Computed values

According to WC, WMo₃N₂ [No. 44] ((001) in-plane biaxial strain of +3%) has an electronic density of states near the Fermi level (within about 0.2 eV) of 0.642 states/eV per atom.
At the GGA-PBEsol level, VNbO₄ [No. 7] ((001) in-plane biaxial strain of +1.6%) shows a mean atomic volume of 11 Å^3/atom.
According to GGA-PBE, MnRh₂O₄ [No. 227] (shear strain of +2.25% between the [001] and [110] directions) has an elastic strain energy of 0.903 meV atom⁻¹ and a shearing stress (τ) of 1.154 GPa.
According to MACE-MPA-0 (machine-learned potential), TaVN₂ [No. 8] (remark: doubtful: it relaxed to a cell whose proportions differ from the given one's by over 8%) has a modulus of rigidity (Hill average) of 33.51 GPa, an E_VRH of 92.82 GPa, a Poisson's ratio from the Hill-averaged bulk and shear moduli of 0.385, a longitudinal wave velocity of the polycrystalline aggregate of 4.364 km/s, a vt (polycrystal) of 1.889 km/s and a Debye temperature from elastic wave velocities of 281.6 K.
According to r²SCAN, anti-CdCl2-type caesium oxide [No. 166] has a formation enthalpy of -1.1 eV atom⁻¹. Experimentally, it has a formation enthalpy of -346 kJ/mol (hexagonal, 298 K).
According to HSE06@PBE, strontium metaniobate [No. 123] ((001) in-plane biaxial strain of +0.75%) has a theoretical minimum direct band gap of 4.038 eV. In the lab, unstrained SrNb2O6 (P21/c) shows a band gap of 4.18 eV (powder, UV-vis diffuse reflectance absorption edge).
At the GGA-PBE level, Zr₃NbTi₄Si₈ [No. 25] shows a mean atomic volume of 16 Å^3/atom.
According to HSE06@PBE, NaAgBr₂ [No. 123] (lattice fixed to that of NaAgCl₂) has a theoretical VBM–CBM gap of 2.2 eV.
At the GFN1-xTB (tight binding) level, GeSi₁₁ [No. 5] (remark: without LO-TO splitting) shows a highest Γ-point phonon frequency of 441 cm^-1.
At the rev-vdW-DF2 level, SI [Aea2] shows a mean atomic volume of 32 Å^3/atom.
According to GGA-PBEsol, ZnHgS₂ [No. 115] has a me* of 0.07 m0.
At the GGA-PBEsol level, Li₂TiTeO₆ [No. 146] (lattice fixed to that of Li₂ZrTeO₆) shows a theoretical minimum direct band gap of 2.292 eV. As measured, unstrained Li2TiTeO6 (Pnn2) has a band gap of 3.67 eV.
According to GGA-PBEsol, CeZn₅ [No. 191] ((11-20) in-plane biaxial strain of -1.2%) has a cell length c of 4.129 Å, a D_calc of 7.833 g/cm^3, an average nearest-neighbor distance of 2.632 Å, a smallest first-neighbour distance of cerium of 3.018 Å, a maximum distance from Ce to its first-shell neighbors of 3.369 Å and a (11-20) out-of-plane strain of 1.181 %. Measurements on unstrained CeZn5 (hexagonal, P6/mmm) find a = 5.42, c = 4.17 Å.
At the vdW-DF-C09 level, NaLaVO₄ [No. 107] (shear strain of +1.8% between the [001] and [100] directions) shows a magnetic moment per atom of 0.1 μB/atom.
According to LDA, AlB₃N₄ [No. 44] (at a pressure of 4.5 GPa) (remark: doubtful) has a hole eff. mass (directional harmonic avg.) of 1.095 m0.
According to PET-OMat-S (machine-learned potential), Co3Cu [P4/mmm] has an incompressibility of 171 GPa.
According to GGA-PBEsol, Sr2HfTiO6 [P4/mmm] (+0.5% uniaxial strain along [100]) has a mean atomic volume of 13 Å^3/atom.
At the GGA-PBE level, InGa₂AlO₆ [No. 8] (uniaxial [100] strain of -3%) shows a me* of 0.25 m0.
According to PET-OMAD-S (machine-learned potential), CdZnS2 [P3m1] (-2% biaxial strain in the (11-20) plane) has an elastic strain energy of 5.600 meV atom⁻¹ and an average in-plane stress (tensile positive) of -1.992 GPa.
At the r²SCAN level, VZrTi₂N₄ [No. 12] shows a mean atomic volume of 10 Å^3/atom.
According to GGA-PBEsol, LaPb2TaO6 [Pmm2] (remark: doubtful) has a hole eff. mass (directional harmonic avg.) of 0.977 m0.
At the GGA-PBEsol level, a sheet of SnSSe (in-plane εxx = εyy = +1.2%) shows an elastic strain energy of 2.892 meV atom⁻¹ and a mean in-plane 2D stress (positive = tensile) of 0.974 N/m.
At the GGA-PBEsol level, NaH₂AlCO₅ [No. 74] (uniaxial [001] strain of -2%) shows an elastic strain energy of 0.955 meV atom⁻¹ and a uniaxial stress (tension positive) of -1.444 GPa.
At the PBE+D3(BJ) level, NbPtS4 [P2/m] (at 2 GPa) shows an electronic density of states near the Fermi level (within about 0.2 eV) of 0.627 states/eV per atom.